We ran r2SCAN on Zr2Ir (space group Fd-3m) and found that its formation energy is -0.7 eV atom⁻¹.
When HgNa2SiTe4 (space group C2) is calculated with r²SCAN+rVV10, the formation energy is -0.5 eV atom⁻¹.
We ran r²SCAN+U on Mn3N8Sr8 (space group C2/m) and found that its cell volume per atom is 19 A^3/atom.
When Y2NiGaGe5 (space group Amm2) is calculated with r2SCAN, the bulk modulus B_0 is 89 GPa.
When Bi2SnTe4 (space group R-3m) is calculated with HSE06+D3, the cell volume per atom is 32 A^3/atom.
When a (101) slab of TeTi2 (space group Pnma) is calculated with PBEsol, the surface formation energy is 1.3 J/m².
We ran r²SCAN+rVV10 on YIr2Si (space group P63/mmc) and found that its cell volume per atom is 17 A^3/atom.
When Ir2La2Sn (space group P4/mbm) is calculated with r²SCAN+rVV10, the ρ is 11.07 g cm⁻³, the formation energy ΔE_cp relative to the most competing phases is 131 meV atom⁻¹, the cohesion energy is 6.15 eV atom⁻¹ and the density of states at the Fermi energy is 0.58 per eV per atom.
Experiment gives AlNaO6Si2 (C2/c) a volume of 10.05 Å³/atom (297 K, diffraction). When jadeite (AlNaO6Si2) is calculated with r²SCAN+rVV10, the cell volume per atom is 10 A^3/atom.
We ran r2SCAN on CdGeO3 ilmenite (space group R-3) and found that its bulk modulus B_0 is 176 GPa.
When a neutral missing La atom in Ag4LaMg2 (space group I4/mmm) is calculated with r2SCAN, the change in net magnetic moment per vacancy is 0.00 μ_B.
When the Mg interstitial in O16Sn7Ti (space group Immm) is calculated with r²SCAN, against HSE06's band edges, the energy separation between the deepest defect level and the nearest band edge is 0.64 eV.
We ran r2SCAN on Au2InTh2 (space group P4/mbm) and found that its net spin moment is 0.0 μ_B/atom.
When Cu6S42Si5Y18Zr (space group R3) is calculated with r²SCANh, the cell volume per atom is 20 A^3/atom.
In experiments on AuY2 (Pnma), the volume is 26.05 Å³/atom (293 K, diffraction). We ran r2SCAN on AuY2 (space group Pnma) and found that its cell volume per atom is 26 A^3/atom.
When BeHg2Te3 (space group Cc) (carriers: holes) is calculated with HSE06 with spin-orbit coupling where it matters, averaged at 300 K, over all directions, the average effective mass of holes with the HSE06 hybrid functional is 0.43 m_e.